formula	space group	theory	result	expt.
moly disilicide	P4/mmm	MACE-MPA-0 (machine-learned potential)	volume 15.8 Å³/atom	MoSi2 (I4/mmm): volume = 13.42 Å³/atom (diffraction)
CdGaIrNi	F-43m	r2SCAN	heat of formation -0.08 eV per atom	-